First-principles data

compound	space group	case	measured	functional	remark	magnetic moment per atom [Bohr magnetons per atom]
V2SSe3	P3m1, No. 156	(0001)-plane biaxial strain: -1%	-	r2SCAN+rVV10	-	0.32
VSi5C6	P3m1, No. 156	spins antiparallel between neighbouring (0001) planes	-	LDA	-	0.00
szomolnokite (H2FeSO5)	C2/c	+1.5% shear strain between [100] and [010]	-	r2SCAN	not the ground state	0.44
CsCl-type SmCd	-	-	saturation moment per atom 0.025 μB (polycrystal, 77 K, magnetization)	PBEsol	-	2.97
B2 NiMn	Pm-3m, No. 221	applied [001]–[110] shear of +1.5%	-	PBEsol	-	2.16
VNbO4	I-4m2, No. 119	-	-	PBE	-	0.31
Mn2Co2N	P4/mmm, No. 123	(110)-plane biaxial strain: +2%	-	PBEsol	-	1.32
Co3Au	Pm-3m, No. 221	[111] axis strained uniaxially by +3%	-	PBEsol	-	1.33
Fe2RhCo	P4/mmm, No. 123	applied [100]–[001] shear of +1.12%	-	PBEsol	-	2.14
AgCrSSe	R3m, No. 160	at a pressure of 3 GPa	-	PBE	-	0.75
FePd	R-3m, No. 166	(0001)-plane biaxial strain: -3%	unstrained FePd (alloy, Fm-3m): saturation moment per atom 1.685 μB (magnetic induction)	LAK	-	1.64
Sr2Mn6Si5	I4/mmm, No. 139	-	-	PBE	-	1.01
Ta4CrC5	R-3m, No. 166	-	-	PBE	-	0.17
Co2Au3In3	P3m1, No. 156	+3% [0001] uniaxial strain, lateral dimensions fixed	-	r2SCAN+rVV10	-	0.44
MnFeO3	R3c, No. 161	-	-	PBEsol	not the ground state	1.40
TiNbO4	I-4m2, No. 119	-	-	LDA	-	0.00
RhCo	P-6m2	+1% biaxial strain in the (0001) plane	-	PBEsol	-	1.25
FeNbSe4	P-6m2	-	-	rev-vdW-DF2	-	0.25
Ni-diopside (CaNiSi2O6)	-	[001] axis strained uniaxially by -2%	-	r2SCAN	-	0.20
MnFeNi	Cm, No. 8	-	-	PBE	-	0.00
VWS2Se2	P3m1	-	-	PBE+D3(BJ)	-	0.14
MnFeCo4Ni2	P3m1, No. 156	(0001)-plane biaxial strain: -1%	-	WC	-	1.06
Ni3Pd	P63/mmc, No. 194	-	Ni0.75Pd0.25 (alloy, Fm-3m): saturation moment per atom 0.59 μB	PBEsol	-	0.56
BaMnSb2	I4/mmm, No. 139	[110] axis strained uniaxially by +0.75%	-	PBEsol	-	0.00